DFT results

With DFT-r2SCAN, we obtain for Ga$_{2}$TeS (R-3m, #166) ((10-10) plane strained biaxially by -1%) a volume of 21.6 Å³ per atom.

With DFT (LDA), we obtain for FeNi (Pmmn, #59) a density of states within about 0.2 eV of the Fermi level of 0.939 states/eV per atom, a mean Fermi velocity of 2.702 10⁵ m/s, a spin polarisation near the Fermi level of -42.81 % and a largest spin moment on one atom of 2.482 μB. In the lab, Fe0.5Ni0.5 (alloy, Fm-3m) shows an ordered moment of 2.6 μB (for Fe, neutron diffraction and magnetometry).

Calculations on WMo3S4Se4 (P3m1) (-2% biaxial strain in the (0001) plane) with optB88-vdW yield a theoretical smallest direct gap of 1.128 eV.

Calculations on CsGeBrI2 (P4/mmm) with PET-MAD-S 1.6 (machine-learned potential) yield a shear modulus (Hill average) of 11.83 GPa, a Young's modulus (Hill average) of 29.81 GPa, an elastic constant C11 of 44.22 GPa, an elastic constant C12 of 5.27 GPa, an elastic constant C13 of 10.82 GPa and an elastic constant C33 of 44.12 GPa.

Calculations on willemite-II silicon nitride ([001] axis strained uniaxially by +2%) with DFT-PBE yield a volume of 9.8 Å³ per atom. Measurements on unstrained Si3N4 (P63/m) find a volume of 10.39 Å³/atom (150 K, diffraction).

With DFT-r2SCAN, we obtain for Ti$_{2}$ZrPb$_{3}$O$_{9}$ (Cmmm, #65) (at a pressure of 5 GPa) a lattice constant a of 5.623 Å, a lattice constant b of 16.85 Å, a lattice constant c of 3.999 Å, a density of 8.351 g/cm³, a mean distance to the nearest neighbour of 2.080 Å and a shortest distance from Pb to its first shell of neighbours of 2.523 Å.

Calculations on CuCo$_{2}$ (I4/mmm, #139) with DFT-PBEsol yield a density of states within about 0.2 eV of the Fermi level of 0.964 states/eV per atom, a mean Fermi velocity of 3.358 10⁵ m/s, a spin polarisation near the Fermi level of -67.20 % and a largest spin moment on one atom of 1.616 μB.

Calculations on NbZrPb$_{2}$O$_{6}$ (P4mm, #99) with DFT-r2SCAN yield a density of states within about 0.2 eV of the Fermi level of 0.252 states/eV per atom and an energy relative to the P4/mmm structure of -15.97 meV/atom.

With GFN1-xTB (tight binding), we obtain for hexagonal-diamond germanium (P6$_{3}$/mmc, #194) (sheared by +3.6% between the [11-20] and [0001] axes) an energy relative to the unstrained cell of 2.649 meV/atom and a shear stress of 0.970 GPa.

With optB88-vdW, we obtain for silver chromite (AgCrO$_{2}$) (C2/m, #12) ((100) plane strained biaxially by -1%) a net magnetic moment of 0.00 μB per atom.

With vdW-DF-C09, we obtain for tantalum diarsenide (TaAs$_{2}$) (I4/mmm, #139) a volume of 16.8 Å³ per atom.

Calculations on ScLuSi$_{2}$O$_{7}$ (C2, #5) ((100) plane strained biaxially by +2.4%) with DFT-PBEsol yield a volume of 12.3 Å³ per atom.

Calculations on ZnEuBr$_{4}$ (I4$_{1}$/a, #88) with PBE+U yield a volume of 31.0 Å³ per atom.

With MACE-MPA-0 (machine-learned potential), we obtain for SnTiO3 (Amm2) (remark: without LO-TO splitting) a highest zone-center phonon frequency of 616 cm⁻¹. Measurements on SnTiO3 (R-3) find a highest zone-centre phonon of 706 cm⁻¹ (powder, 300 K, Raman).

Calculations on AgInO (Cmme, #67) with DFT-PBEsol yield a volume of 17.9 Å³ per atom.

Calculations on hexagonal tantalum diboride (keeping the MoB$_{2}$ lattice) with DFT-r2SCAN yield a density of states within about 0.2 eV of the Fermi level of 0.306 states/eV per atom, a mean Fermi velocity of 9.550 10⁵ m/s, a shear modulus (Hill average) of 227.0 GPa, a Young's modulus (Hill average) of 565.7 GPa, an elastic constant C11 of 733.3 GPa and an elastic constant C12 of 174.4 GPa. Measurements on unstrained TaB2 (P6/mmm) find a shear modulus of 228 GPa (powder) and a Young's modulus of 550 GPa.

Calculations on hexagonal YAlO3 (P63/mmc) (-1.6% uniaxial strain along [1-100]) with MACE-MPA-0+D3(BJ) (machine-learned potential) yield an energy relative to the unstrained cell of 1.444 meV/atom and a uniaxial stress, positive in tension of -2.442 GPa.

Calculations on Si$_{4}$C (C2/m, #12) with DFT-PBE yield a density of states within about 0.2 eV of the Fermi level of 0.073 states/eV per atom.

With PBE+U, we obtain for VNiSr$_{3}$O$_{7}$ (I4mm, #107) a volume of 13.0 Å³ per atom.

Calculations on Mg3ZnS4 (P-6m2) with DFT-PBEsol yield a formation energy of -1.20 eV per atom.

With DFT-PBEsol, we obtain for ZnSiO3 (R3c) a volume of 8.4 Å³ per atom. In the lab, ZnSiO3 (C2/c) shows a volume of 11.05 Å³/atom (diffraction).

Calculations on GaInP$_{2}$ (Pmn2$_{1}$, #31) ((001) plane strained biaxially by -1.5%) with DFT-PBE (remark: doubtful) yield a mean electronic relative permittivity of 11.05 and a long-wavelength refractive index (mean over directions) of 3.325.

Calculations on LaFeO3 (Pm-3m) with PBE+U (remark: doubtful) yield a volume of 12.3 Å³ per atom. When LaFeO3 (Pnma) is measured, the volume is 12.11 Å³/atom (diffraction).

Calculations on titanium dioxide (TiO$_{2}$) (P3$_{1}$21, #152) (uniaxially strained by +1% along [0001], zero transverse strain) with rSCAN (remark: doubtful) yield a mean electron effective mass of 1.22 electron masses. Measurements on unstrained TiO2 (anatase, I41/amd) find an electron mass of 1 m_e (smallest effective mass, slightly oxygen-deficient).

With WC, we obtain for fluorite calcium fluoride ((001) plane strained biaxially by +2%) a volume of 13.7 Å³ per atom. In experiments on unstrained CaF2 (Fm-3m), the volume is 13.58 Å³/atom (diffraction).

Calculations on GaInN$_{2}$ (R-3m, #166) with MACE-MPA-0 (machine-learned potential) yield a volume of 11.3 Å³ per atom.

With DFT-PBE, we obtain for cesium hexafluoroarsenate (CsAsF$_{6}$) (R-3, #148) a lowest optical phonon at the zone centre (negative if imaginary) of 28.95 cm⁻¹.

Calculations on BiSbTe$_{3}$ (R3m, #160) ([11-20] axis strained uniaxially by -4.5%) with SevenNet-0+D3(BJ) (machine-learned potential) yield an energy relative to the unstrained cell of 6.441 meV/atom and a uniaxial stress, positive in tension of -1.412 GPa.

With DFT-PBE, we obtain for hcp nickel (P6$_{3}$/mmc, #194) a transverse speed of sound in a polycrystal of 2.949 km/s and an elastic Debye temperature of 443.4 K. As measured, Ni (Fm-3m) has a transverse speed of sound of 3 km/s (approximate) and a Debye temperature of 450 K (calorimetric, low-temperature limit).

With DFT-PBEsol, we obtain for L10 ZnNi ((001) plane strained biaxially by +1%) a volume of 11.3 Å³ per atom. Experiment gives unstrained ZnNi (P4/mmm) a volume of 12.19 Å³/atom (diffraction).

With DFT-PBE, we obtain for SnNiMn$_{5}$Ge (Amm2, #38) ([001] axis strained uniaxially by -1%) a lattice constant a of 4.217 Å, a lattice constant b of 5.350 Å, a lattice constant c of 9.123 Å, a density of 8.466 g/cm³, a mean distance to the nearest neighbour of 2.508 Å and a shortest distance from Ni to its first shell of neighbours of 2.509 Å.

Calculations on AlGa$_{2}$InO$_{6}$ (Cm, #8) ((001) plane strained biaxially by -0.8%) with DFT-PBEsol yield a lattice constant a of 12.43 Å, a lattice constant b of 3.085 Å, a lattice constant c of 5.934 Å, a density of 5.648 g/cm³, a mean distance to the nearest neighbour of 1.854 Å and a shortest distance from Al to its first shell of neighbours of 1.764 Å.